Computed values

## stannite-type copper zinc tin sulfide, uniaxially strained by -1% along [001]
MACE-MPA-0 (machine-learned potential) results
energy relative to the unstrained structure: 0.252 meV/atom
uniaxial stress σ (positive in tension): -0.388 GPa

## Mg2ZnO3 (space group #164), (0001) biaxial strain, ε = -1.2%
r2SCAN results
volume per atom: 9.2 Å³/atom

## NbOSe (space group #65)
AM05 results
volume per atom: 16.4 Å³/atom

## Li4CoCuIn2 (space group #160), (11-20) biaxial strain, ε = +0.75%
PBEsol results
a-axis length: 4.365 Å
unit cell dimension c: 21.66 Å
density: 5.326 g/cm^3
mean nearest-neighbour distance: 2.638 Å
shortest In nearest-neighbour distance: 2.615 Å
longest center-to-vertex distance in the In coordination polyhedron: 3.155 Å

## TiCu (space group P-6m2)
EAM (force field) results
remark: doubtful: it relaxed to a cell whose proportions differ from the given one's by over 8%
volume per atom: 15.1 Å³/atom
experimental value: TiCu (P4/mmm): volume = 14.08 Å³/atom (diffraction)

## Ir8GeSi7 (space group R3)
SevenNet-l3i5 (machine-learned potential) results
lowest Γ-point phonon frequency excluding acoustic modes (imaginary reported as negative): 22.02 cm⁻¹

## NaAgSe (space group P4/nmm)
MACE-MPA-0 (machine-learned potential) results
bulk modulus B: 32 GPa

## Ba2FeMoSe6 (space group #87)
HSE06 results
remark: doubtful
max. atomic spin moment m_s: 3.394 Bohr magnetons

## TaVSe5 (space group #107), at 8 GPa
PBEsol results
density of states within about 0.2 eV of the Fermi energy: 0.558 states/eV per atom

## Sr2TiRuO6 (space group #87)
PBEsol results
density of states within about 0.2 eV of the Fermi energy: 0.286 states/eV per atom
electron spin polarization in an energy window around E_F: -49.47 %
max. atomic spin moment m_s: 1.328 Bohr magnetons

## beta-quartz germanium oxide
LDA results
remark: doubtful
hole effective mass m_h* harmonically averaged over directions: 3.056 m_0

## Re3B (space group Cmcm), -1.5% biaxial strain in the (001) plane
r2SCAN results
remark: doubtful
energy relative to the unstrained structure: 10.33 meV/atom

## NaBiZr2O6 (space group #99)
MACE-MPA-0 (machine-learned potential) results
volume per atom: 15.1 Å³/atom

## lithium zinc antimonide (space group #186), uniaxially strained by +1.2% along [010]
AM05+U results
theoretical E_g^dir: 0.526 eV

## CsRbSiBrI5 (space group #44), (001) biaxial strain, ε = +1.6%
r2SCAN results
energy relative to the unstrained structure: 0.821 meV/atom
⟨σ_∥⟩ (tension positive): 0.206 GPa

## Mg7La (space group #123)
SevenNet-l3i5 (machine-learned potential) results
lowest Γ-point phonon frequency excluding acoustic modes (imaginary reported as negative): 78.90 cm⁻¹

## TlBi (space group #221), at 0.5 GPa
r2SCAN results
density of states within about 0.2 eV of the Fermi energy: 0.554 states/eV per atom
Fermi velocity averaged over the Fermi surface: 11.59 10⁵ m/s

## Bi2Te3 (space group R-3m)
HSE06 results
theoretical E_g^dir: 0.565 eV
experimental value: smallest direct gap = 0.18 eV

## In2Sb2S3Te3, sheet
HSEsol results
remark: doubtful: the k-points may have missed a band edge, or a crossing of bands
theoretical energy band gap: 0.62 eV

## tungstenite (tungsten disulphide) (space group #194)
rev-vdW-DF2 results
formation energy: -0.97 eV/atom
experimental value: formation enthalpy = -62 kcal/mol (298 K)

## L12 MnPt3
PBEsol results
density of states within about 0.2 eV of the Fermi energy: 0.808 states/eV per atom
Fermi velocity averaged over the Fermi surface: 4.092 10⁵ m/s
electron spin polarization in an energy window around E_F: 28.71 %
max. atomic spin moment m_s: 3.686 Bohr magnetons
intraband plasma frequency ω_p (isotropic average): 6.149 eV
bulk resistivity × MFP, directional mean: 7.504 10⁻¹⁶ Ω m²
experimental value: ordered moment = 3.64 μB (Cu3Au type, for Mn)

## Ta2Cr3NbC6 (space group #47)
PET-OMat-S (machine-learned potential) results
volume per atom: 10.3 Å³/atom

## HfWCSi (space group #160)
r2SCAN results
formation energy: -0.32 eV/atom

## BiGaS3 (space group #161), at 0.5 GPa
PBE0 results
theoretical E_g^dir: 2.342 eV

## Co4GeSi3 (space group R3), +0.75% biaxial strain in the (0001) plane
r2SCAN results
energy relative to the unstrained structure: 1.571 meV/atom
⟨σ_∥⟩ (tension positive): 3.103 GPa

## Ge4SSeTe2 (space group #6)
PBE results
remark: doubtful: the gap is so narrow that the bands may be inverted
CBM effective mass: 0.31 m_0

## Ti2N2O (space group Cmc21)
PBE results
volume per atom: 16.7 Å³/atom

## thorianite (thorium oxide)
PBEsol results
remark: without LO-TO splitting
top zone-centre optical mode: 451 cm⁻¹
experimental value: highest zone-centre phonon = 466 cm⁻¹ (by Raman spectroscopy, on a single crystal)

## Fe2PBr (space group #166), at 3 GPa
PBE results
net magnetization: 0.51 Bohr magnetons per atom

## ScAlN2 (space group R-3m), +3% uniaxial strain along [11-20], other dimensions held
PBEsol results
remark: doubtful
CBM effective mass: 0.36 m_0

## Li4Mn3NiO8 (space group #12)
PBE+U results
net magnetization: 0.81 Bohr magnetons per atom

## Ga8As7P (space group #156), -2.4% (0001) biaxial strain, out-of-plane dimension fixed
PBEsol results
theoretical energy band gap: 0.76 eV